According to r2SCAN+U, NiMn2PtO6 [No. 65] has a calculated E_gap of 0.00 eV.
According to r2SCAN+U, Ni2MnOsO6 [No. 146] has a calculated E_gap of 0.00 eV.
According to HSEsol, K2GeF6 [P63mc] has a calculated E_gap of 8.86 eV.
According to HSE06 hybrid DFT, rubidium hexafluoronickelate(IV) [No. 225] has a calculated E_gap of 4.66 eV.
At the HSE06 hybrid DFT level, monoclinic scandium oxyfluoride [No. 14] shows a calculated E_gap of 6.41 eV.
According to HSE06 hybrid DFT, Rb4OI2 [No. 139] has a calculated E_gap of 2.02 eV.
At the DD-r2SCANH with spin-orbit coupling level, Hg2ScAlF6 [Fm-3m] shows a calculated E_gap of 2.26 eV.
According to r2SCAN meta-GGA, Na2ZnSnS4 [I-4] has a calculated E_gap of 2.54 eV. Experimentally, it has a band gap of 3.1 eV (tetragonal).
At the GW (G₀W₀@r2SCAN) level, rhenium nitride tetrachloride [No. 79] shows a calculated E_gap of 2.24 eV.
At the HSE06 hybrid DFT level, HT-CuCN [R3m] shows a calculated E_gap of 3.83 eV.
According to HSE06 hybrid DFT, RbZnSb [P213] has a calculated E_gap of 1.35 eV.
At the r2SCANh level, Ra2AcTaO6 [No. 12] shows a calculated E_gap of 4.86 eV.
At the an optimally tuned hybrid with spin-orbit coupling level, Rb2LiVO4 [No. 36] shows a calculated E_gap of 6.91 eV. Measurements on Rb2LiVO4 (Cmc21) find a band gap of 3.8 eV (orthorhombic Cmc21, powder, UV-vis-NIR diffuse reflectance).
At the DFT (PBE) level, Gd2Mg2CuAg3 [Pn-3m] shows a calculated E_gap of 0.00 eV.
According to HSE06 hybrid DFT, BaSrHf2O6 [No. 44] has a calculated E_gap of 5.51 eV.
At the HSE06 hybrid DFT level, Ba2AsCl [R-3m] shows a calculated E_gap of 1.73 eV.
At the r2SCAN meta-GGA level, KCuTiS3 [No. 63] shows a calculated E_gap of 0.00 eV.
According to HSE06 hybrid DFT, brizziite (sodium antimonate) has a calculated E_gap of 4.75 eV. Measurements on NaSbO3 (R-3) find a band gap of 3.6 eV (ilmenite).
According to an optimally tuned hybrid with spin-orbit coupling, Li2Ba2TeO6 [No. 166] has a calculated E_gap of 5.75 eV.
According to HSE06 hybrid DFT, LuBi2O4Br [P4/mmm] has a calculated E_gap of 2.33 eV.
At the r2SCAN+rVV10 level, KNb3O4N2 [No. 38] shows a calculated E_gap of 0.13 eV.
According to r2SCAN meta-GGA, MgGe(BO3)2 [No. 163] has a calculated E_gap of 4.81 eV.
According to HSE06 hybrid DFT, BF3 [P41212] has a calculated E_gap of 10.87 eV.
At the r2SCAN+D4 level, C5H5NCl2 [Cm] shows a calculated E_gap of 3.33 eV.
At the r2SCAN meta-GGA level, CuBS2 [P21/c] shows a calculated E_gap of 1.50 eV. When CuBS2 (I-42d) is measured, the band gap is 3.61 eV (powder, UV-Vis diffuse reflectance).
At the DFT (PBE) level, Cs3EuBr3Cl2 [No. 7] shows a calculated E_gap of 0.38 eV.
At the HSE06 hybrid DFT level, sodium manganese trifluoride [No. 1] shows a calculated E_gap of 4.34 eV.
According to DD-RSH-CAM, NaBeP [P63/mmc] has a calculated E_gap of 2.56 eV.
At the HSE06 hybrid DFT level, BaHgSiTe4 [No. 23] shows a calculated E_gap of 1.01 eV.
According to r2SCAN+rVV10, BiMgO2Cl [No. 38] has a calculated E_gap of 3.05 eV.
According to HSE06 hybrid DFT, V2MoO8 [No. 1] has a calculated E_gap of 3.87 eV.
At the r2SCAN meta-GGA level, LuCoH3 [No. 63] shows a calculated E_gap of 0.25 eV.